silver orthoborate in R-3c, -0.75% biaxial strain in the (0001) plane by PBE (remark: doubtful) → hole mass (harmonic mean over directions) 2.383 m_e
Co2ZrSnH6 in Amm2 by PBEsol → density of states within about 0.2 eV of the Fermi level 0.489 states/eV per atom, spin polarisation near the Fermi level -7.84 %, largest spin moment on one atom 0.333 μB
SrBaOS in P4/mmm by MS2 (remark: doubtful: it includes the strain energy of another functional's geometry) → energy of formation -2.28 eV per atom
Hf2CoNiSi2 (hafnium cobalt nickel silicide) in R3m by revTPSS → net moment 0.15 μB per atom
PdAu intermetallic in R-3m, +3.6% biaxial strain in the (10-10) plane by LDA → density of states within about 0.2 eV of the Fermi level 0.640 states/eV per atom, mean Fermi velocity 5.238 10⁵ m/s, energy relative to the unstrained cell 25.59 meV/atom, mean in-plane stress, positive in tension 7.687 GPa
Tl2Te5 (thallium telluride) in I4/m by PET-OMat-S+D3(BJ) (machine-learned potential) → volume 33.7 Å³ per atom
ordered PbS0.5Se0.5 in P-4m2 by PBEsol (remark: without LO-TO splitting) → top optical phonon 197 cm⁻¹
B6N5As in Cm, at 4 GPa by GFN1-xTB (tight binding) → calculated smallest direct gap 2.326 eV
HfVSe4 in Cmmm by PBEsol → longest distance from Hf to its first shell of neighbours 2.679 Å
potassium niobium oxide in Pm-3m, -1.5% biaxial strain in the (110) plane by r²SCAN → calculated band gap 1.88 eV
RhCu3 intermetallic in Cmme by BLYP → density of states within about 0.2 eV of the Fermi level 0.765 states/eV per atom
SnGe in P2/c by PBEsol → density of states within about 0.2 eV of the Fermi level 0.416 states/eV per atom, mean Fermi velocity 10.77 10⁵ m/s
Pb2TiHfO6 (lead titanium hafnium oxide) in Amm2, at 1.5 GPa by PBE → calculated band gap 2.29 eV
Cu2SeBr2 in Pmmm by LDA (remark: doubtful: it relaxed to a cell whose proportions differ from the given one's by over 8%) → volume 23.8 Å³ per atom
MnPS3 in C2/m by rev-vdW-DF2 → lattice constant a 5.994 Å, lattice constant b 10.40 Å, lattice constant c 6.695 Å, density 3.034 g/cm³, mean distance to the nearest neighbour 2.149 Å, β of the conventional cell 107.2 ° [experiment: a = 6.08 Å (on the paper's own axes)]
MoVS2Se2 in P-6m2, at 4.5 GPa by r2SCAN+rVV10 → volume 17.8 Å³ per atom
Zn3GeO4 in R3m, +1% biaxial strain in the (0001) plane, other dimensions held by rev-vdW-DF2 → calculated smallest direct gap 0.780 eV
TiVSi4 (titanium vanadium silicide) in F222 by PW91 → energy of formation -0.48 eV per atom
YZrFe4 intermetallic in F-43m by PBE → net moment 0.99 μB per atom
CsCl-type FeRh by PBEsol → density of states within about 0.2 eV of the Fermi level 1.011 states/eV per atom, mean Fermi velocity 3.088 10⁵ m/s, spin polarisation near the Fermi level -73.69 %, largest spin moment on one atom 3.135 μB, resistivity times mean free path, ρλ (mean over directions) 7.467 10⁻¹⁶ Ω m² [experiment: ordered moment = 3.3 μB (for Fe, neutron diffraction)]
CdBeNI in P3m1, at 5 GPa by MACE-MPA-0 (machine-learned potential) → volume 19.5 Å³ per atom
InSr2SbO6 in P4/mmm, on the lattice of Ba2InSbO6 by HSE06 (remark: doubtful: the step to a band edge, which was taken from another method's bands, may not hold here) → calculated band gap 1.17 eV [experiment: unstrained InSr2SbO6 (P21/c): band gap = 4.2 eV (powder, diffuse reflectance)]
ordered PbTe0.5S0.5 in R-3m by PBE (remark: doubtful: it includes the strain energy of another functional's geometry) → energy of formation -0.45 eV per atom
FeGa2 intermetallic in P4/mmm, on the lattice of FeSi2 by PBE (remark: without LO-TO splitting) → top optical phonon 332 cm⁻¹
WSiC2 in P6_3mc by PBEsol → density of states within about 0.2 eV of the Fermi level 0.478 states/eV per atom
Ge2SbInTe5 in P3m1 by r²SCAN (remark: doubtful: it includes the strain energy of another functional's geometry) → energy of formation -0.14 eV per atom
ordered Ge0.5Sn0.5C in R3m by PBE → density of states within about 0.2 eV of the Fermi level 0.062 states/eV per atom
GaAlIn2SSe3 in P3m1, -0.8% uniaxial strain along [1-100] by HSE06@PBE → calculated smallest direct gap 1.384 eV
Na2LiSbI6 in P4/m by PBEsol → volume 37.2 Å³ per atom
h-boron nitride in P6_3/mmc, +3% uniaxial strain along [0001] by LDA → energy relative to the unstrained cell 0.450 meV/atom, uniaxial stress, positive in tension 0.705 GPa
Sn6SiO8 in P6_3mc, -0.5% uniaxial strain along [0001] by PBE → calculated smallest direct gap 1.903 eV
LaLuAl2O6 (lanthanum lutetium aluminum oxide) in Imm2 by PBE (remark: doubtful) → hole mass (harmonic mean over directions) 0.996 m_e